Computed values

chalcopyrite ZnSnP2 (I-42d) | HSE03 | computed min. direct gap 1.520 eV [experimental value: band gap 1.67 eV (295 K, band-to-band photoluminescence)]
GaAl2N3 (Cmc21) | GW (G0W0 from r²SCAN) | computed min. direct gap 5.331 eV [experimental value: GaAl2N3 (alloy, P63mc): band gap 4.87 eV (film, optical transmittance and reflectance)]
Ba2PbSnO6 (C2/m, no. 12) | DFT-HSE06 | computed min. direct gap 1.318 eV
LiCdInSe3 (Cm), +2.4% biaxial strain in the (001) plane | DFT-HSE06 | computed min. direct gap 1.945 eV